DFT results

orthorhombic La3Ni (Pnma, #62) | DFT-PBEsol | ΔE_f: -0.17 eV/atom; vs experiment: formation enthalpy -52.1 kJ/mol
trigonal MgSeTe2Zn2 (P3m1, #156), neutral interstitial H atom, 24-atom supercell | DFT-HSE06 (remark: doubtful) | total spin moment m_s of the cell: 0.000 Bohr magnetons | maximum atom-resolved spin moment: 0.000 Bohr magnetons
trigonal CrSe4Te2W2 (P3m1, #156), neutral Te on the W site (site 2 of 2), 36-atom supercell | optB88-vdW (remark: doubtful: the moment doesn't fit the electron count, so bands are partly filled on this k-mesh) | total spin moment m_s of the cell: 0.843 Bohr magnetons | maximum atom-resolved spin moment: 1.962 Bohr magnetons
tetragonal CdHg2Se5Zn2 (1 0 0) (I-4m2, #119), 6.3 Å thick film | DFT-HSE06 | mean distance to the closest neighbouring atom: 2.527 Å | film thickness (nucleus to nucleus): 4.697 Å | shortest nearest-neighbor distance: 2.430 Å
monoclinic lithium thiogallate (Cm, #8) | DFT-HSE06 | computed electronic band gap: 2.21 eV; vs experiment: LiGaS2 (Pna21): band gap 4.15 eV
orthorhombic AlPdPt2Ti3Zn2 (0 1 0) (Amm2, #38), 19.3 Å thick film | HISS (remark: doubtful: it includes the strain energy of another functional's geometry) | surface energy: 2.33 J m⁻²
triclinic ClCuI (P-1, #2) | DFT-PBEsol | N(E) within ~0.2 eV of E_F: 0.542 states/eV per atom
monoclinic CaCoGa4 (P2_1/m, #11) | r²SCAN+rVV10 | N(E) within ~0.4 eV of E_F: 0.497 states/eV per atom
trigonal Co3NiPt2Si3 (11-20) (P3m1, #156), 5.7 Å thick film | DFT-PBEsol | N(E) within ~0.2 eV of E_F: 0.859 states/eV per atom | spin polarization near E_F: -53.15 % | maximum atom-resolved spin moment: 1.002 Bohr magnetons
tetragonal ClIPb (1 0 0) (P4/nmm, #129), 7.1 Å thick film | DFT (LDA) (remark: doubtful: it includes the strain energy of another functional's geometry) | surface energy: 0.36 J m⁻²
scheelite-type yttrium orthovanadate (I4_1/a, #88) | r²SCAN0 | computed maximum gap around the Fermi energy: 5.597 eV | computed occupied-unoccupied gap: 5.597 eV; vs experiment: YVO4 (zircon, I41/amd): band gap 3.8 eV (single crystal, optical absorption and reflectance)
orthorhombic AuNi5 (Cmmm, #65) | DFT-HSE06 (remark: doubtful: the cell isn't fully relaxed) | net magnetic moment μ: 0.77 μ_B/atom
Cu2HgSnTe4 (I-42m), Au substituting for Sn, 1 in 4 | MS0 (remark: doubtful: it includes the strain energy of another functional's geometry) | substitutional energy: 0.58 eV
HfV2O7 (Pa-3) | DFT-HSE06 | ΔE_f: -2.83 eV/atom
tetragonal Mo2NbTa3 (1 1 0) (P4/mmm, #123), 9.1 Å thick film | DFT-r2SCAN | N(E) within ~0.2 eV of E_F: 0.930 states/eV per atom
tetragonal Au14InZn (P4/mmm, #123), neutral interstitial H atom, 32-atom supercell | vdW-DF-C09 | N(E) within ~0.4 eV of E_F: 0.296 states/eV per atom